## LaBiAl2O6 (space group Pmc21)
r2SCAN results
formation energy: -2.93 eV per atom

## BaTcPF (space group No. 129)
r2SCAN results
theoretical band gap: 0.00 eV

## K2PdBrF3 (space group Amm2)
derived from G0W0 from HSE06 results
widening of HSE06's gap by G0W0: 2.26 eV

## Bi2InTe3Cl3 (space group No. 146)
r²SCAN+rVV10 results
formation energy: -0.77 eV per atom

## Sr2MnTcO6 (space group R-3)
r2SCAN results
formation energy: -2.51 eV per atom

## olivine LiMnPO4
r2SCAN results
net magnetic moment: 0.00 μB per atom

## Heusler Ru2TiSn
PBE results
net magnetic moment: 0.00 μB per atom

## Fe12Sn3Sb (iron tin antimonide) (space group No. 187)
r2SCAN results
formation energy: 0.07 eV per atom

## Na2FeSe2 (sodium iron selenide) (space group No. 72)
r2SCAN results
theoretical least direct gap: 1.34 eV

## NiCoO2 (space group R-3m)
r²SCAN+U results
largest atomic moment: 2.59 μB
magnetisation: 0.31 T
lead of parallel spins over the best other order: -86 meV per magnetic atom

## ZrNiH (space group Cmcm)
PBE results
bulk modulus: 143 GPa

## TaGe2 (space group P6222)
PBE results
formation energy: -0.22 eV per atom

## Mn3Ni4Be2Bi (space group P4/nmm)
r²SCAN+rVV10 results
largest atomic moment: 3.61 μB
magnetisation: 0.00 T
size of the spin polarisation at Fermi level: 0.0 %
lead of parallel spins over the best other order: -174.9 meV per magnetic atom

## defect chalcopyrite CdGa2Te4 (space group I-4)
r²SCAN+rVV10 results
density: 5.66 g/cm³
energy above competing phases: -20 meV/atom
cohesive energy: 2.93 eV/atom
measured: density 5.77 g/cm³ (defect chalcopyrite)

## LiCaSb (lithium calcium antimonide) (space group No. 194)
HSE06 results
theoretical band gap: 0.96 eV

## LuYCl6 (lutetium yttrium chloride) (space group No. 9)
r²SCAN+rVV10 results
volume: 29.1 Å³ per atom

## Na3Be2Ge3As (space group No. 63)
HSE06 results
theoretical band gap: 0.38 eV

## KNi2S2 (potassium nickel sulfide) (space group No. 139)
r²SCAN+rVV10 results
formation energy: -0.75 eV per atom

## KSiBO4 (space group No. 159)
PBEsol results
density: 2.89 g/cm³

## Ca2CoO2Br2 (space group No. 139)
a learned potential, harmonic, on a structure that the potential relaxed and DFT didn't results
lowest optical phonon at Γ (negative if imaginary) by a learned potential: 80 cm⁻¹
highest phonon at Γ without the LO shift by a learned potential: 624 cm⁻¹
lowest phonon among the waves that double the cell (negative if imaginary) by a learned potential: -26 cm⁻¹
most imaginary phonon (negative, or 0 if there is none) by a learned potential: -26 cm⁻¹
top of the phonon spectrum by a learned potential: 712 cm⁻¹

## Hf4C3Br2 (space group No. 166)
r²SCAN+rVV10 results
volume: 16.2 Å³ per atom

## CsK3Se2 (cesium potassium selenide) (space group No. 164)
HSE06 results
theoretical band gap: 2.73 eV

## wurtzite ZnS (space group P63mc)
r2SCAN results
bulk modulus: 78 GPa
measured: bulk modulus 76 GPa (single crystal)

## Ni2AlO4 (nickel aluminum oxide) (space group No. 227)
r2SCAN results
remark: the magnetic order is undecided
net magnetic moment: 0.43 μB per atom